Computed values

C in Fd-3m was studied in DFT-PBE, where its Hill shear modulus equals 519.6 GPa, its aggregate Young's modulus Y (VRH) equals 1113 GPa, its elastic stiffness constant C11 equals 1051 GPa, its elastic stiffness constant C12 equals 123.7 GPa and its elastic stiffness constant C44 equals 560.8 GPa. In the lab, it shows a shear modulus of 532.6 GPa (diamond, single crystal, GHz-ultrasonic interferometry), a Young's modulus of 1200 GPa (diamond, 298 K), a C11 of 1076 GPa (diamond, single crystal, 298 K, adiabatic), a C12 of 125.2 GPa (diamond) and a C44 of 550 GPa (diamond).
Within MACE-MPA-0+D3(BJ) (machine-learned potential), α-cristobalite SiO2 in No. 92 (+1.5% shear strain between [110] and [001]) is found to have an elastic strain energy of 0.678 meV per atom and a shear stress of 1.034 GPa.
Within MACE-MPA-0 (machine-learned potential), KAl2TaO6 in P4mm (remark: without LO-TO splitting) is found to have an ω_max(Γ) of 808 cm^-1.
AgInTe2 in No. 166 was studied in DFT-r2SCAN, where its polycrystalline longitudinal sound velocity equals 3.366 km s⁻¹, its v_t (polycrystal) equals 1.662 km s⁻¹ and its Debye temperature derived from elastic moduli equals 184.7 K. Experimentally, AgInTe2 (I-42d) has a longitudinal speed of sound of 3.12 km/s (at room temperature, by ultrasonic pulse-echo, on a polycrystal) and a Debye temperature of 155.9 K (extrapolated to 0 K). Experimentally, AgInTe2 (diamond-like, I-42d) has a transverse speed of sound of 1.516 km/s (ceramic, ultrasonic resonance interference).
Within PET-OMAD-S (machine-learned potential), ZrNbN2 in I41/amd (+3% biaxial strain in the (001) plane) is found to have a cell volume per atom of 11.7 Å^3/atom.
ZB GaAs (-3% biaxial strain in the (001) plane, other dimensions held) was studied in DFT-PBE, where its lowest optical-branch frequency at the BZ center (negative for an imaginary mode) equals 276.6 cm^-1.
Within rigid-ion Morse (force field), ZnSiO3 in Imm2 (-1% biaxial strain in the (010) plane) is found to have a cell volume per atom of 9.0 Å^3/atom. Experiment gives unstrained ZnSiO3 (C2/c) a volume of 11.05 Å³/atom (diffraction).
Within DFT-PBEsol, ordered Ga0.5In0.5As0.5Sb0.5 in No. 12 is found to have a DOS near E_F (about ±0.2 eV) of 0.370 states/eV per atom and an average v_F of 10.46 10⁵ m/s.